full-Heusler Ni2NbSn: calculated and measured properties

Density. Calculations give 9.8 g/cm³ with LDA, 9.49 g/cm³ with r2SCAN+rVV10, 9.4 g/cm³ with r²SCAN and 9.17 g/cm³ with GGA-PBE. Experiment gives 9.34 g/cm³ (AlCu2Mn type, powder, X-ray density).

Volume. Calculations give 14.27 Å³/atom with AM05, 15.26 Å³/atom with LAK, 14.85 Å³/atom with optB88-vdW, 14.53 Å³/atom with r²SCAN, 14.39 Å³/atom with PBE+D3, 14.32 Å³/atom with GGA-PBEsol, 14.86 Å³/atom with CHGNet 0.3.0 (machine-learned potential), 14.9 Å³/atom with GGA-PBE, 14.31 Å³/atom with r2SCAN+D3, 15.07 Å³/atom with BEEF-vdW, 14.39 Å³/atom with r2SCAN+rVV10, 14.41 Å³/atom with HSE, 14.4 Å³/atom with PBE0 and 15.13 Å³/atom with revPBE. Experiment gives 14.58 Å³/atom (diffraction).

Debye temperature. Calculations give 254 K with revPBE, 273 K with GGA-PBEsol, 264 K with rev-vdW-DF2, 273 K with vdW-DF-cx, 342 K with HSE, 303 K with r2SCAN+D4, 280 K with PBE+D3, 307 K with r²SCAN, 259 K with GGA-PBE, 251 K with RPBE, 346 K with PBE0, 252 K with optB88-vdW, 263 K with rVV10 and 277 K with LDA. In the lab it is 206 K (Heusler) and 208 K (calorimetric, low-temperature specific heat).

Lattice constant a. Calculations give 6.132 Å with HSE, 6.104 Å with r2SCAN0, 6.25 Å with LAK, 6.158 Å with optB86b-vdW, 6.064 Å with LDA, 6.118 Å with GGA-PBEsol, 6.2 Å with GGA-PBE, 6.134 Å with r2SCAN+D4, 6.149 Å with r²SCAN, 6.097 Å with revPBE+D3, 6.246 Å with RPBE, 6.131 Å with PBE0, 6.233 Å with revPBE and 6.224 Å with BEEF-vdW. Measurements give 6.157 Å (experimental value quoted from Waki et al.), 6.156 Å (diffraction), 6.16 Å (experimental value quoted from Boff 1996) and 6.179 Å (experimental value quoted from Wernick 1983).

Band gap. Calculations give 0.00 eV with HSE, 0.00 eV with HISS, 0.00 eV with LAK, 0.00 eV with r²SCAN, 0.00 eV with GGA-PBE, 0.00 eV with GAM, 0.00 eV with rSCAN, 0.00 eV with GGA-PBEsol, 0.00 eV with LDA, 0.00 eV with PBEsol+SOC, 0.00 eV with r2SCAN+rVV10, 0.00 eV with PBEsol+DMFT, 0.00 eV with LDA (VWN) and 0.00 eV with HSE12s. Measurements give 0 eV (Heusler, a metal, no gap).